Computed values

- HgBeS2 [R3m, rhombohedral]: MACE-MPA-0 (machine-learned potential) (remark: without LO-TO splitting) maximum zone-center phonon frequency (no LO-TO splitting) 558 cm-1
- TiSiC2 [P3m1]: PBE (remark: without LO-TO splitting) maximum zone-center phonon frequency (no LO-TO splitting) 816 cm-1
- InCuCo [P63/mmc, hexagonal]: MACE-MPA-0 (machine-learned potential) (remark: without LO-TO splitting) maximum zone-center phonon frequency (no LO-TO splitting) 218 cm-1
- NiFe [Pm-3m, cubic]: MACE-MPA-0 (machine-learned potential) (remark: without LO-TO splitting) maximum zone-center phonon frequency (no LO-TO splitting) 199 cm-1
- AlGa5As5P [P3m1, trigonal]: GFN1-xTB (tight binding) (remark: without LO-TO splitting) maximum zone-center phonon frequency (no LO-TO splitting) 331 cm-1
- B2 PtAl [Pm-3m], +1.5% biaxial strain in the (001) plane, other dimensions held: PBE (remark: without LO-TO splitting) maximum zone-center phonon frequency (no LO-TO splitting) 190 cm-1
- CoAsO3 [R3c, rhombohedral]: MACE-MPA-0 (machine-learned potential) (remark: doubtful: it relaxed to a cell whose proportions differ from the given one's by over 8%; without LO-TO splitting) maximum zone-center phonon frequency (no LO-TO splitting) 619 cm-1
- BaSc2ZrO6 [I-42m]: rigid-ion Morse (force field) (remark: without LO-TO splitting) maximum zone-center phonon frequency (no LO-TO splitting) 842 cm-1
- Mg2SSe [P4/mmm], +1.5% uniaxial strain along [110], other dimensions held: PBE (remark: without LO-TO splitting) maximum zone-center phonon frequency (no LO-TO splitting) 268 cm-1
- AgInAu4 [R3, rhombohedral]: PET-OMAD-S (machine-learned potential) (remark: without LO-TO splitting) maximum zone-center phonon frequency (no LO-TO splitting) 152 cm-1
- GaBAsSb [Pmm2, orthorhombic]: LDA (remark: without LO-TO splitting) maximum zone-center phonon frequency (no LO-TO splitting) 572 cm-1
- WMg [Cmmm, orthorhombic]: LDA (remark: without LO-TO splitting) maximum zone-center phonon frequency (no LO-TO splitting) 296 cm-1
- YbTe [Fm-3m, cubic]: PBE (remark: doubtful; without LO-TO splitting) maximum zone-center phonon frequency (no LO-TO splitting) 102 cm-1; vs observed: zone-centre TO phonon 98 cm⁻¹ (IR)
- ordered GeS0.5Se0.5 [R-3m, rhombohedral]: PET-OMAD-S (machine-learned potential) (remark: without LO-TO splitting) maximum zone-center phonon frequency (no LO-TO splitting) 187 cm-1
- xenotime YPO4 [I41/amd]: PBEsol (remark: without LO-TO splitting) maximum zone-center phonon frequency (no LO-TO splitting) 1031 cm-1; vs observed: highest zone-centre phonon 1056 cm⁻¹ (295 K, micro-Raman)
- HfO2 [Pca21, orthorhombic], uniaxial strain ε = +1.6% along [010]: PBEsol (remark: without LO-TO splitting) maximum zone-center phonon frequency (no LO-TO splitting) 722 cm-1; vs observed: unstrained HfO2 (P21/c): highest zone-centre phonon 773 cm⁻¹ (Raman scattering)
- InCu2N [Cmcm, orthorhombic]: PET-MAD-S 1.6 (machine-learned potential) (remark: without LO-TO splitting) maximum zone-center phonon frequency (no LO-TO splitting) 776 cm-1
- wurtzite LiCl: PBE (remark: without LO-TO splitting) maximum zone-center phonon frequency (no LO-TO splitting) 365 cm-1; vs observed: LiCl (Fm-3m): highest zone-centre phonon 201 cm⁻¹ (film, far-infrared transmission)
- IrCeKO4 [I4mm, tetragonal]: SevenNet-l3i5 (machine-learned potential) (remark: without LO-TO splitting) maximum zone-center phonon frequency (no LO-TO splitting) 590 cm-1
- CuCo5 [P-6m2, hexagonal]: SevenNet-0 (machine-learned potential) (remark: without LO-TO splitting) maximum zone-center phonon frequency (no LO-TO splitting) 295 cm-1
- In2NP [P3m1, trigonal]: PBE (remark: without LO-TO splitting) maximum zone-center phonon frequency (no LO-TO splitting) 467 cm-1
- HgKSb [P63mc, hexagonal]: PET-OMAD-S (machine-learned potential) (remark: without LO-TO splitting) maximum zone-center phonon frequency (no LO-TO splitting) 135 cm-1
- AlBaSiH [P3m1, trigonal], -2.4% biaxial (0001) strain at constant perpendicular cell length: PBEsol (remark: without LO-TO splitting) maximum zone-center phonon frequency (no LO-TO splitting) 1253 cm-1
- FeSe, sheet, +2% uniaxial strain along a shortest lattice vector: MACE-MPA-0 (machine-learned potential) (remark: without LO-TO splitting) maximum zone-center phonon frequency (no LO-TO splitting) 277 cm-1
- cubic SnMg2: PBEsol (remark: without LO-TO splitting) maximum zone-center phonon frequency (no LO-TO splitting) 238 cm-1; vs observed: highest zone-centre phonon 221 cm⁻¹ (antifluorite, ceramic, 300 K, Raman spectroscopy)
- Ga5AlN6 [P3m1]: PBE (remark: without LO-TO splitting) maximum zone-center phonon frequency (no LO-TO splitting) 756 cm-1
- NaK3Cs2O2Te [P-4m2, tetragonal]: MACE-MPA-0 (machine-learned potential) (remark: without LO-TO splitting) maximum zone-center phonon frequency (no LO-TO splitting) 434 cm-1
- CdTe [P6422, hexagonal]: MACE-MPA-0 (machine-learned potential) (remark: without LO-TO splitting) maximum zone-center phonon frequency (no LO-TO splitting) 145 cm-1; vs observed: CdTe (F-43m): highest zone-centre phonon 141 cm⁻¹ (Raman scattering)
- CrW2O9 [Cmmm, orthorhombic]: PET-OMAD-S (machine-learned potential) (remark: without LO-TO splitting) maximum zone-center phonon frequency (no LO-TO splitting) 907 cm-1
- Ga2Co3Ni2Fe3 [P4mm, tetragonal]: MACE-MPA-0 (machine-learned potential) (remark: without LO-TO splitting) maximum zone-center phonon frequency (no LO-TO splitting) 245 cm-1
- ordered In0.5Al0.5As0.5P0.5 [Pmm2, orthorhombic]: PBE (remark: without LO-TO splitting) maximum zone-center phonon frequency (no LO-TO splitting) 383 cm-1
- Al2NP [P3m1, trigonal], uniaxial strain ε = +1.2% along [1-100]: PET-OMAD-S (machine-learned potential) (remark: without LO-TO splitting) maximum zone-center phonon frequency (no LO-TO splitting) 642 cm-1